GeMgN4Sc2 [I-42m, #121] was studied in HSE06, where its lattice parameter a equals 4.789 Å, its c equals 9.193 Å, its crystallographic density Dx equals 3.826 g/cm^3, its average distance from each atom to its closest neighbor equals 1.966 Å, its minimum first-shell distance around Ge equals 1.882 Å and its distance from germanium to the furthest atom in its first coordination sphere equals 1.882 Å.
Within r2SCAN, Ag3Cl5 [C2/m, #12] (+3% axial strain in the [010] direction) is found to have a lattice parameter a of 11.19 Å, a b of 6.284 Å, a c of 7.896 Å, a crystallographic density Dx of 4.190 g/cm^3, an average distance from each atom to its closest neighbor of 2.456 Å and a minimum first-shell distance around Ag of 2.447 Å.
Within r2SCAN+rVV10, Mo3Te8V [Pmm2, #25] is found to have a lattice parameter a of 3.549 Å, a b of 14.07 Å, a c of 6.179 Å, a crystallographic density Dx of 7.319 g/cm^3 and an average distance from each atom to its closest neighbor of 2.712 Å.
Within r2SCAN, Ag2Hf5Ta [P-4m2, #115] (-1.2% axial strain in the [001] direction) is found to have a lattice parameter a of 5.448 Å, a c of 5.337 Å, a crystallographic density Dx of 13.51 g/cm^3, an average distance from each atom to its closest neighbor of 2.763 Å, a minimum first-shell distance around Ta of 2.668 Å and a distance from tantalum to the furthest atom in its first coordination sphere of 3.308 Å.
Within HSE06, Ba2ZnAsBi [P21/m] (-3% biaxial strain in the (010) plane) is found to have a lattice parameter a of 7.759 Å, a b of 4.779 Å, a c of 9.810 Å, a crystallographic density Dx of 5.947 g/cm^3, an average distance from each atom to its closest neighbor of 2.759 Å and a minimum first-shell distance around Bi of 2.804 Å.
Within HSE06, alpha-magnesium sesquicarbide (pressurized to 3 GPa) is found to have a lattice parameter a of 5.234 Å, a b of 6.328 Å, a c of 3.668 Å, a crystallographic density Dx of 2.314 g/cm^3, an average distance from each atom to its closest neighbor of 1.658 Å and a minimum first-shell distance around C of 1.317 Å. In the lab, Mg2C3 (Pnnm) shows a = 5.279 Å (powder X-ray diffraction, on the paper's own axes). In the lab, Mg2C3 (Pnnm) at ambient pressure shows a density of 2.21 g/cm³ (X-ray density).
IrCo3Ni [Imm2] was studied in PBEsol, where its lattice parameter a equals 2.553 Å, its b equals 3.503 Å, its c equals 12.47 Å, its crystallographic density Dx equals 12.73 g/cm^3, its average distance from each atom to its closest neighbor equals 2.421 Å and its minimum first-shell distance around Ni equals 2.376 Å.
NiPtRu4 [Pm, #6] (ordered Amm2 structure) was studied in r2SCAN, where its lattice parameter a equals 2.702 Å, its b equals 4.269 Å, its c equals 7.078 Å, its crystallographic density Dx equals 13.63 g/cm^3 and its average distance from each atom to its closest neighbor equals 2.598 Å.
Within r2SCAN, Ge5SeSnTe5 [Cm, #8] (-3% axial strain in the [001] direction) is found to have a lattice parameter a of 23.50 Å, a b of 4.227 Å, a c of 7.051 Å, a crystallographic density Dx of 5.912 g/cm^3, an average distance from each atom to its closest neighbor of 2.751 Å and a minimum first-shell distance around Sn of 2.815 Å.
Within HSE06+D3, Bi3SbSeTe5 [Pm, #6] (-0.5% (001) biaxial strain) is found to have a lattice parameter a of 7.420 Å, a b of 4.285 Å, a c of 10.63 Å, a crystallographic density Dx of 7.405 g/cm^3, an average distance from each atom to its closest neighbor of 3.012 Å and a minimum first-shell distance around Sb of 2.935 Å.
Within HSE06, AsB2Sb [Cm, #8] (+2% axial strain in the [100] direction) is found to have a lattice parameter a of 13.41 Å, a b of 3.516 Å, a c of 8.415 Å, a crystallographic density Dx of 5.705 g/cm^3, an average distance from each atom to its closest neighbor of 2.125 Å and a minimum first-shell distance around As of 2.035 Å.
Within rVV10, C3H10Cl2N2O4 [P-1, #2] is found to have a lattice parameter a of 5.936 Å, a b of 7.437 Å, a c of 9.335 Å, a crystallographic density Dx of 1.724 g/cm^3 and an average distance from each atom to its closest neighbor of 1.225 Å. Experiment gives C3H10Cl2N2O4 (P-1) a = 5.983, b = 7.502, c = 9.335 Å (single crystal, 100 K, single-crystal X-ray diffraction, on the paper's own axes).
Within PBEsol, B4Fe2Mn [Immm, #71] is found to have a lattice parameter a of 2.868 Å, a b of 2.933 Å, a c of 12.58 Å, a crystallographic density Dx of 6.584 g/cm^3 and an average distance from each atom to its closest neighbor of 1.897 Å.
Within r2SCAN, BaHg2Sb2Sr [P-3m1, #164] is found to have a lattice parameter a of 5.199 Å, a c of 8.256 Å, a crystallographic density Dx of 7.473 g/cm^3, an average distance from each atom to its closest neighbor of 3.202 Å, a minimum first-shell distance around Hg of 3.046 Å and a distance from mercury to the furthest atom in its first coordination sphere of 3.480 Å.
Within PBE+U, EuFe8Ti4 [I4/mmm, #139] is found to have a lattice parameter a of 8.772 Å and a c of 4.763 Å.
AgNi3SbSn2 [Cm, #8] was studied in r2SCAN, where its lattice parameter a equals 12.09 Å, its b equals 4.124 Å, its c equals 5.053 Å, its crystallographic density Dx equals 8.843 g/cm^3, its average distance from each atom to its closest neighbor equals 2.537 Å and its conventional unit-cell parameter β equals 106.4 deg.
Within r2SCAN, Co2Ni2RuSi10 [R3m, #160] is found to have a lattice parameter a of 3.777 Å, a c of 47.66 Å, a crystallographic density Dx of 5.221 g/cm^3, an average distance from each atom to its closest neighbor of 2.302 Å, a minimum first-shell distance around Ru of 2.391 Å and a distance from ruthenium to the furthest atom in its first coordination sphere of 2.532 Å.
Within HSE06, Pb2AlNbO6 [Fm-3m] is found to have a lattice parameter a of 7.827 Å, a crystallographic density Dx of 8.732 g/cm^3, an average distance from each atom to its closest neighbor of 2.103 Å, a minimum first-shell distance around Al of 1.931 Å and a distance from aluminum to the furthest atom in its first coordination sphere of 1.931 Å.
Within r2SCAN, Ge3NiPt5 [Amm2, #38] (pressurized to 3 GPa) is found to have a lattice parameter a of 3.554 Å, a b of 11.46 Å, a c of 6.501 Å, a crystallographic density Dx of 15.70 g/cm^3, an average distance from each atom to its closest neighbor of 2.444 Å and a minimum first-shell distance around Ge of 2.373 Å.
Fe2N3NaSr2 [C2/c, #15] (-3% axial strain in the [100] direction) was studied in r2SCAN, where its lattice parameter a equals 6.308 Å, its b equals 11.47 Å, its c equals 7.153 Å, its crystallographic density Dx equals 4.516 g/cm^3, its average distance from each atom to its closest neighbor equals 2.113 Å and its minimum first-shell distance around Fe equals 1.861 Å.
ScCr2Ge2 [I4/mmm] (-0.5% biaxial strain in the (001) plane) was studied in r2SCAN, where its lattice parameter a equals 3.889 Å, its c equals 11.05 Å, its crystallographic density Dx equals 5.846 g/cm^3, its average distance from each atom to its closest neighbor equals 2.554 Å, its minimum first-shell distance around Sc equals 2.998 Å and its distance from scandium to the furthest atom in its first coordination sphere equals 3.379 Å.
CdPbSTe [R3m, #160] was studied in HSE06, where its lattice parameter a equals 4.251 Å, its c equals 41.52 Å, its crystallographic density Dx equals 7.348 g/cm^3, its average distance from each atom to its closest neighbor equals 2.947 Å, its minimum first-shell distance around Cd equals 2.809 Å and its distance from cadmium to the furthest atom in its first coordination sphere equals 3.046 Å.
Hf5Pd3 [P4/mmm, #123] was studied in r2SCAN, where its lattice parameter a equals 3.261 Å, its c equals 14.28 Å, its crystallographic density Dx equals 13.25 g/cm^3 and its average distance from each atom to its closest neighbor equals 2.865 Å.
Zr6IrSb2 [P-62m] (-1.2% biaxial strain in the (0001) plane) was studied in r2SCAN, where its lattice parameter a equals 7.781 Å, its c equals 3.708 Å, its crystallographic density Dx equals 8.398 g/cm^3, its average distance from each atom to its closest neighbor equals 2.854 Å, its minimum first-shell distance around Ir equals 2.680 Å and its distance from iridium to the furthest atom in its first coordination sphere equals 2.680 Å.
Hf6PtAl2 [P-62m] was studied in r2SCAN, where its lattice parameter a equals 7.902 Å, its c equals 3.335 Å, its crystallographic density Dx equals 12.15 g/cm^3 and its average distance from each atom to its closest neighbor equals 2.825 Å. As measured, Hf6PtAl2 (P-62m) has a = 7.905, c = 3.344 Å (polycrystal, X-ray powder diffraction).
Within r2SCAN+D3(BJ), ordered TaTe1.75S0.25 [Pm, #6] (+3% (001) biaxial strain) is found to have a lattice parameter a of 6.489 Å, a b of 3.748 Å, a c of 13.50 Å, a crystallographic density Dx of 8.459 g/cm^3, an average distance from each atom to its closest neighbor of 2.718 Å and a minimum first-shell distance around Ta of 2.455 Å.
Within HSE06, Cs2F6NNa [Fm-3m, #225] is found to have a lattice parameter a of 8.619 Å, a crystallographic density Dx of 4.324 g/cm^3 and an average distance from each atom to its closest neighbor of 2.135 Å.
CaF6Te [C2/m, #12] was studied in r2SCAN (remark: doubtful: two programs disagree under PBEsol), where its lattice parameter a equals 10.26 Å, its c equals 5.912 Å and its average distance from each atom to its closest neighbor equals 2.097 Å.
Within PBEsol, Fe2NiPd3Pt2 [Amm2, #38] (-4.5% axial strain in the [010] direction) is found to have a lattice parameter a of 2.685 Å, a b of 5.131 Å, a c of 15.41 Å, a crystallographic density Dx of 13.76 g/cm^3, an average distance from each atom to its closest neighbor of 2.529 Å and a minimum first-shell distance around Fe of 2.461 Å.
Within r2SCAN, FeMo6Nb8Ni [Fmmm, #69] (pressurized to 12 GPa) is found to have a lattice parameter a of 6.314 Å, a b of 8.835 Å, a c of 17.61 Å, a crystallographic density Dx of 9.694 g/cm^3, an average distance from each atom to its closest neighbor of 2.667 Å and a minimum first-shell distance around Ni of 2.673 Å.
Cd4PbSSe4 [R3m, #160] was studied in r2SCAN, where its lattice parameter a equals 4.052 Å, its c equals 49.86 Å, its crystallographic density Dx equals 7.060 g/cm^3 and its average distance from each atom to its closest neighbor equals 2.844 Å.
F2H2Sn [C2/c, #15] was studied in r2SCAN+D3(BJ) (remark: doubtful), where its lattice parameter a equals 8.333 Å, its b equals 4.443 Å and its mean distance d_avg of the 4 nearest atoms from the Sn site equals 1.881 Å.